BaAg2GeSSe3 [P1] (uniaxially strained by -1% along [100]) was studied in HSE06 (remark: without LO-TO splitting), where its ω_max(Γ) equals 384 cm⁻¹. VSn [I4/mmm] was studied in HSE03, where its N(E) within ~0.4 eV of EF equals 0.524 states/eV per atom. Within PBEsol+D3, Li2HgSiS3Se [Cm] is found to have a formation energy of -0.93 eV atom⁻¹. Within r2SCAN, Pb2NbO4 [I4/mmm] (remark: doubtful: two programs disagree under PBEsol) is found to have a cell volume per atom of 15.1 A^3/atom. Within HSE06, BaSrAg2P2 [P-3m1] ((0001) plane strained biaxially by -1.2%) is found to have a calculated Eg (direct) of 1.067 eV, a strain energy per atom of 3.433 meV per atom and a mean biaxial stress (tension positive) of -1.893 GPa. Within PBEsol, Y2OS2 [Ibam] is found to have a bulk modulus of 99 GPa. Sc2SeS [R-3m] was studied in LDA, where its N(E) within ~0.2 eV of EF equals 0.478 states/eV per atom, its average Fermi velocity equals 4.364 10⁵ m/s, its G_VRH equals 58.13 GPa, its E_VRH equals 147.9 GPa, its C11 equals 179.7 GPa and its C12 equals 61.46 GPa. Mg2V2O7 [P-1] was studied in r2SCAN, where its cell volume per atom equals 12.1 A^3/atom. Experiment gives Mg2V2O7 (P-1) a volume of 12.13 Å³/atom (diffraction). CsRbIn2O4 [I-4] was studied in PBEsol, where its cell volume per atom equals 19.8 A^3/atom. Hf2Zr2SeS4Te3 [Pm] was studied in HSE06+D3(BJ), where its calculated band gap equals 0.00 eV. Within LDA, W3N2 [R-3c] is found to have a formation energy of -0.36 eV atom⁻¹. Cd3ZnSe3Te [Cm] (uniaxially strained by +0.75% along [100]) was studied in HSE06, where its distance from tellurium to the furthest atom in its first coordination sphere equals 2.811 Å and its ⟨ε⊥⟩ equals -0.249 %. β-Al2TiO5 [Cmcm] (+1.5% biaxial strain in the (100) plane) was studied in PBEsol (remark: without LO-TO splitting), where its ω_max(Γ) equals 847 cm⁻¹. Within PBEsol, Zr3Cu2AuGa3Sn3 [P-1] is found to have a D_calc of 8.988 g/cm3, an average nearest-neighbour interatomic distance of 2.835 Å, a lattice parameter a of 5.745 Å, a cell length b of 5.921 Å, a c of 7.192 Å and an average distance from Au to its 12 nearest neighbors of 2.956 Å. In3SbTe2 [Immm] was studied in HSE06 (remark: without LO-TO splitting), where its ω_max(Γ) equals 128 cm⁻¹. In2AlGaS4 [Cm] (+1% biaxial strain in the (010) plane) was studied in r²SCAN+SOC, where its cell volume per atom equals 24.4 A^3/atom.